Calculated properties

orthorhombic Hf2CoPt3Si4 (space group C222), at the lattice parameters of Hf2CoNi3Si4 by LDA (remark: doubtful: the smearing may have much effect on the result) -> total magnetic moment per atom 0.00 μ_B/atom
triclinic Mn4TiVO8 (space group P1) by PBE+U -> total magnetic moment per atom 0.07 μ_B/atom
tetragonal SrRuO3 (space group I4/mcm), -2.4% (001) biaxial strain by PBE -> total magnetic moment per atom 0.37 μ_B/atom [measured: unstrained SrRuO3 (orthorhombic distorted perovskite (GdFeO3 type), Pnma): saturation moment per atom 0.28 μB (high-field magnetization)]
EuTlSSe (space group R3m) by PBE -> total magnetic moment per atom 1.53 μ_B/atom
orthorhombic FeCoPtNi (space group Pmmm), +1% (001) biaxial strain by PBE -> total magnetic moment per atom 1.43 μ_B/atom [measured: unstrained Fe0.25Co0.25Ni0.25Pt0.25 (alloy, Fm-3m): saturation moment per atom 1.456 μB (50 K, isothermal magnetization curve)]
orthorhombic Y2TiCrO7 (space group Cmc21) by r2SCAN -> total magnetic moment per atom 0.00 μ_B/atom
tetragonal Li3Mn8O16 (space group P-4m2) by r2SCAN -> total magnetic moment per atom 1.00 μ_B/atom
MgMnSe2 (space group P-4m2), at 1 GPa by r²SCANh -> total magnetic moment per atom 0.00 μ_B/atom
CdCuAl4O8 (space group F-43m), +2% biaxial strain in the (001) plane by PBE -> total magnetic moment per atom 0.07 μ_B/atom
tetragonal Mn3Co3Sn2 (space group P-4m2), -0.8% (001) biaxial strain by rSCAN -> total magnetic moment per atom 1.86 μ_B/atom
L11 PtCo (space group R-3m) by PBE (remark: not the ground state) -> total magnetic moment per atom 0.00 μ_B/atom [measured: PtCo (tetragonal, P4/mmm): saturation moment per atom 1.18 μB (low temperature)]
monoclinic Mn2SiGe (space group P21), sheared by +2.25% between the [100] and [010] axes by PBE -> total magnetic moment per atom 0.51 μ_B/atom [measured: unstrained MnSi0.5Ge0.5 (alloy, B20 cubic chiral, P213): saturation moment per atom 0.5 μB (high-field magnetization)]
monoclinic MnFe2Ni3 (space group C2/m), -1.5% (100) biaxial strain by PBE -> total magnetic moment per atom 1.51 μ_B/atom
KCr2F7 (space group Cmmm) by PBE+U -> total magnetic moment per atom 0.00 μ_B/atom
orthorhombic Ag2SnMn3O8 (space group Cmc21) by PBE+U -> total magnetic moment per atom 0.79 μ_B/atom
hexagonal NaFeZn3F9 (space group P-6c2) by PBE+U -> total magnetic moment per atom 0.29 μ_B/atom